Computed values

InGaSe2, neutral In-on-Ga antisite in a sheet, 48-atom host supercell / HSE03 (remark: doubtful) / ionization potential: 5.62 eV
orthorhombic ZrTiSi2 (space group Pmn2_1) / PBEsol (remark: doubtful: it includes the strain energy of another functional's geometry) / formation energy per atom: -0.92 eV/atom
CoF2 (space group P42/mnm) / PBE / largest local magnetic moment (spin contribution): 2.802 Bohr magnetons [expt.: ordered moment 2.57 μB (rutile, powder, for Co, neutron diffraction)]
LiMnVO4 (space group Cmcm) / LDA (remark: not the ground state; doubtful) / calculated maximum gap around the Fermi energy: 0.532 eV
Sr2PdZnSi6 (space group Cm) / PET-OMat-S (machine-learned potential) / atomic volume: 19.2 Å^3/atom
rutile MgF2 (space group P42/mnm), neutral F interstitial, 24-atom cell / r2SCAN / net magnetic moment of the simulation cell (spin only): 1 Bohr magnetons / largest local magnetic moment (spin contribution): 0.454 Bohr magnetons
rhombohedral In5P4As (11-20) surface (space group R3m), t_film = 8.5 Å / LDA / ionization potential: 5.29 eV
tetragonal LiBe2PbGe (100) surface (space group P4/nmm), t_film = 5.9 Å / PET-MAD-S 1.6 (machine-learned potential) / surface formation energy: 0.48 J/m^2
hexagonal BaTl2 (10-10) surface (space group P6_3/mmc), t_film = 4.5 Å / LDA (remark: doubtful: it includes the strain energy of another functional's geometry) / surface formation energy: 0.85 J/m^2
2H ε-GaSe, nanosheet, 1 ML / r2SCAN+rVV10 / ionization potential: 6.15 eV [expt.: GaSe (P-6m2): ionisation energy 5.4 eV (ultraviolet photoemission in ultrahigh vacuum)]
InAlN2, (11-20) slab, approximately 8 Å thick, indexed in the ordered unit cell, with Sc on the outermost In sites / PBEsol / ionization potential: 4.34 eV
monoclinic WMoS2Se2 (space group Pm), nanosheet, 2 monolayers / PBE+D3(BJ) (remark: doubtful) / CBM effective mass: 0.76 m_0
monoclinic Mg4ZnCdO6 (space group Pm), neutral missing Mg atom (site 2 of 4), 24-atom host supercell / LDA / net magnetic moment of the simulation cell (spin only): 2 Bohr magnetons / largest local magnetic moment (spin contribution): 0.362 Bohr magnetons
Hf2ZrSe6 (space group P-3m1), neutral Hf-on-Zr antisite, 36-atom cell, from the pure elements / LDA (remark: doubtful: it includes the strain energy of another functional's geometry) / defect formation energy: 0.12 eV
trigonal InAlPAs (space group P3m1) / r2SCAN / bulk elastic modulus: 71 GPa
trigonal Zn3STe2 (space group P3m1), Bi on the Te site (site 2 of 2), 12.5% Bi-doped / HSE06 (remark: doubtful: a missing or small moment may come from starting with too little spin, or none) / calculated maximum gap around the Fermi energy: 0.470 eV / calculated E_LUMO − E_HOMO: 0.000 eV / net magnetic moment of the simulation cell (spin only): 0.000 Bohr magnetons / largest local magnetic moment (spin contribution): 0.000 Bohr magnetons
monoclinic SnGe2Te3 (space group Cm) / HSE06@PBE / calculated smallest direct gap: 0.571 eV
CsCl-type SrCd (110) surface, t_film = 16.9 Å / WC / electronic DOS in a window of about ±0.2 eV centered on the Fermi energy: 0.885 states/eV per atom
rhombohedral B6P (space group R-3m), S on the P site, 1 of 4 replaced / r2SCAN / unit-cell edge length a: 5.964 Å / lattice parameter c: 11.99 Å / average distance from the impurity site to the 3 nearest atoms: 1.882 Å / relative variation of the volume per atom: 0.883 %
trigonal InGa3Te4 (space group P3m1), ε_biaxial = +2%, strain plane (0001) / HSE03 (remark: doubtful: the step to a band edge, which was taken from another method's bands, may not hold here) / calculated E_LUMO − E_HOMO: 0.129 eV
chalcopyrite CuInSe2 (110) surface, t_film = 6.2 Å / PBE+D4 / ionization potential: 5.14 eV [expt.: CuInSe2 (I-42d): ionisation energy 5.65 eV (single crystal, (011) face, photoelectron spectroscopy)]
cubic In (space group Im-3m) / r2SCAN / electronic DOS in a window of about ±0.4 eV centered on the Fermi energy: 0.448 states/eV per atom / elastic constant C11: 25.95 GPa / elastic constant C12: 46.87 GPa / elastic constant C44: -0.21 GPa
hexagonal YRu3B2 (space group P6/mmm), P on the B site, 16.7% P-doped / PBE / electronic DOS in a window of about ±0.4 eV centered on the Fermi energy: 0.577 states/eV per atom
trigonal WNb3S7Se (space group P3m1), neutral W-on-Nb antisite (site 3 of 3), 36 atoms per supercell, pure elements as reference / PET-OMAD-S (machine-learned potential) (remark: doubtful: it includes the strain energy of another functional's geometry) / defect formation energy: 0.57 eV
monoclinic In5AlN4As2 (space group Cm), Zn on the In site (next to 4 N), 1 of 15 replaced / PBEsol / unit-cell edge length a: 6.519 Å / unit cell dimension b: 11.00 Å / lattice parameter c: 6.463 Å / average distance from the impurity site to the 4 nearest atoms: 2.345 Å / relative variation of the volume per atom: 0.255 %
rock-salt VO (space group Fm-3m) / PBEsol / electronic DOS in a window of about ±0.4 eV centered on the Fermi energy: 1.117 states/eV per atom
fluorite-type Al2Cu, Sn on the Al site, 1 of 16 replaced / r2SCAN / energy of substitution: 0.60 eV
hexagonal CaIn2 (11-20) surface (space group P6_3/mmc), t_film = 7.3 Å / r2SCAN (remark: doubtful: it includes the strain energy of another functional's geometry) / surface formation energy: 0.80 J/m^2
TiN (space group P63/mmc) / LDA / electronic DOS in a window of about ±0.4 eV centered on the Fermi energy: 0.375 states/eV per atom
Ge2BiSb3Te8 (space group Pm), neutral Sb vacancy (next to 3 Sb and 3 Te), 28-atom cell, from the pure elements / MS2 (remark: doubtful: it includes the strain energy of another functional's geometry) / defect formation energy: 0.85 eV
cubic CaCd3 (space group Pm-3m), neutral missing Cd atom, 32-atom host supercell / PBEsol / electronic DOS in a window of about ±0.4 eV centered on the Fermi energy: 0.514 states/eV per atom
stishovite (SiO2), (100) surface, t_film = 4.2 Å / WC / electron affinity: 4.03 eV [expt.: SiO2 (phase not stated): electron affinity 0.9 eV]